Calculated properties

With HSE06+BSE, we obtain for C8H4N2 (P21/c, no. 14) (under 1 GPa pressure) a binding energy E_b of the lowest-energy direct exciton of 1.070 eV, an energy of the first bright exciton of 3.077 eV and an index of refraction n at a wavelength of 589 nm accounting for electron-hole attraction of 1.999.

With PBEsol+DMFT, we obtain for MnCdZn2 (I4/mmm, no. 139) a largest paramagnetic-state d-shell local moment at long times of 3.078 Bohr magnetons and a largest instantaneous d-shell magnetic moment of 3.257 Bohr magnetons.

With HSE06, we obtain for Gd4BiSbO4 (P4/mmm) a ΔH_f of -2.75 eV/atom.

Calculations on KCO2H (Cmcm, no. 63) (under biaxial strain of -2% in the (100) plane) with PET-OMat-S (machine-learned potential) yield a strain-induced change in total energy of 1.371 meV per atom and a mean in-plane normal stress in the tension-positive convention of -0.759 GPa.

Calculations on TaZrCoSi2 (C2/m) with MS-PBEl (remark: doubtful: it includes the strain energy of another functional's geometry) yield a ΔH_f of -0.71 eV/atom.

With r²SCAN+rVV10, we obtain for Mo3Cd (Pm-3n, no. 223) a calculated E_g of 0.00 eV.

Calculations on Y2SnTe4 (P1, no. 1) (P1 ordering) with HSE06 yield a ΔH_f of -1.25 eV/atom.

Calculations on scheelite-type KTcO4 (I41/a) (+1.6% biaxial strain in the (001) plane, other dimensions held) with GGA-PBEsol yield a strain-induced change in total energy of 0.656 meV per atom and a mean in-plane normal stress in the tension-positive convention of 0.732 GPa.

With vdW-DF, we obtain for SrRhHgGa2 (P4/mmm, no. 123) (in the SrCoHgGa2 lattice) an electronic density of states near the Fermi level (within about 0.2 eV) of 0.500 states/eV per atom.

Calculations on NbAg3 (Fm-3m, no. 225) with HSE06 (remark: doubtful: it includes the strain energy of another functional's geometry) yield a ΔH_f of 0.45 eV/atom.

With PBEsol+DMFT, we obtain for post-perovskite Fe2O3 (Cmcm) (-1.2% biaxial strain in the (010) plane) a largest paramagnetic-state d-shell local moment at long times of 4.736 Bohr magnetons and a largest instantaneous d-shell magnetic moment of 4.760 Bohr magnetons.

With MACE-MPA-0 (machine-learned potential), we obtain for Na2SiSe3 (P21/c) a mean atomic volume of 26.5 Å³/atom.

As measured, MnPd (P4/mmm) has a volume of 14.84 Å³/atom (diffraction). With GGA-PBEsol, we obtain for MnPd (P4/mmm, no. 123) (remark: not the ground state) a mean atomic volume of 14.4 Å³/atom.

With HSE06, we obtain for MgY2Se4 (I-4, no. 82) (in the MgIn2Se4 lattice) a calculated direct band gap of 3.434 eV, an elastic stiffness c11 of 39.07 GPa, an elastic stiffness c12 of 38.42 GPa, an elastic stiffness c13 of 36.83 GPa, an elastic stiffness c33 of 34.86 GPa and an elastic stiffness c44 of 10.98 GPa.

With LDA, we obtain for MgZn4STe4 (I-4m2, no. 119) (+3% uniaxial strain parallel to [110]) a hole conductivity effective mass (directional harmonic mean) of 0.231 m_0.

Calculations on CoNiRu6 (Cmmm) with HSE06 yield an electronic density of states near the Fermi level (within about 0.2 eV) of 0.644 states/eV per atom, a spin polarization near E_F of -6.41 % and a highest spin moment of any atom of 2.259 Bohr magnetons.

Calculations on CsNa2P (Fm-3m, no. 225) with HSEsol yield a calculated direct band gap of 1.689 eV and a hole conductivity effective mass (directional harmonic mean) of 0.332 m_0.

With PBEsol+DMFT, we obtain for CoBi2O6 (P-31m, no. 162) a largest paramagnetic-state d-shell local moment at long times of 2.820 Bohr magnetons and a largest instantaneous d-shell magnetic moment of 2.863 Bohr magnetons.

With HSE06, we obtain for WSe3O12 (C2, no. 5) (-1% uniaxial strain parallel to [001]) a lattice parameter a of 9.581 angstrom, a lattice parameter b of 7.924 angstrom, a c of 4.524 angstrom, a density ρ of 6.709 g/cc, a mean distance to the closest neighbouring atom of 1.780 angstrom and a shortest O–neighbor distance in the first coordination shell of 1.725 angstrom.

Calculations on AuSbO2 (R-3m, no. 166) (in the InSbO2 lattice) with AM05 yield an electronic density of states near the Fermi level (within about 0.2 eV) of 1.081 states/eV per atom and an average Fermi velocity of 3.006 10⁵ m/s.

With GGA-PBEsol, we obtain for Co2Pd2Cu3 (Imm2, no. 44) a density ρ of 10.19 g/cc, a mean distance to the closest neighbouring atom of 2.529 angstrom, a lattice parameter a of 2.615 angstrom, a lattice parameter b of 3.590 angstrom, a c of 18.11 angstrom and an avg. NN distance at the Cu site (12 neighbors) of 2.576 angstrom.

Calculations on In2Al2STe3 (P3m1) (+1% biaxial strain in the (0001) plane) with r²SCAN+D3(BJ) yield a mean atomic volume of 31.6 Å³/atom.

Calculations on Sb4S2Se3Te (Pm, no. 6) with r²SCAN+D3(BJ) yield an E_onset (α = 10 μm⁻¹) of 1.267 eV, an optical reflectivity at a wavelength of 589 nm of 55.70 %, an optical constant n at 589 nm of 5.232, a 589 nm extinction coefficient of 2.899 and a 193 nm extinction coefficient of 1.766.

Calculations on CsNa2TaSe4 (I-42m, no. 121) with HSE06 yield an effective mass of electrons of 0.92 m_0.

Calculations on Rb2SrCdBi2 (P-4m2, no. 115) with r²SCAN yield a mean atomic volume of 41.1 Å³/atom.

Calculations on In5AlP3Sb3 (P3m1, no. 156) with AM05 yield a ΔH_f of -0.11 eV/atom.

Calculations on Lu6TeO12 (R-3, no. 148) with HSE06 yield a mean atomic volume of 13.0 Å³/atom.

With rSCAN, we obtain for Ba2GeTe3 (P-3m1, no. 164) a calculated direct band gap of 1.573 eV.

Calculations on HfPdFeGa (I-4m2, no. 119) with r²SCAN yield a ΔH_f of -0.46 eV/atom.

Calculations on CuPtF6 (P-31c, no. 163) with SevenNet-0 (machine-learned potential) yield a bulk elastic modulus of 36 GPa.

Calculations on HgGaTe2 (I4/mcm, no. 140) with GGA-PBEsol yield an electronic density of states near the Fermi level (within about 0.2 eV) of 0.455 states/eV per atom.

With MACE-MPA-0 (machine-learned potential), we obtain for WPd4Ag (Pmmm, no. 47) a modulus of rigidity (Hill average) of 64.59 GPa, a modulus of elasticity (Hill average) of 171.2 GPa, a Poisson's ratio (Voigt–Reuss–Hill average) of 0.325, an aggregate compressional wave velocity V_P of 4.441 km/s, a polycrystalline transverse sound velocity of 2.260 km/s and an elastic Debye temperature θ_D of 301.1 K.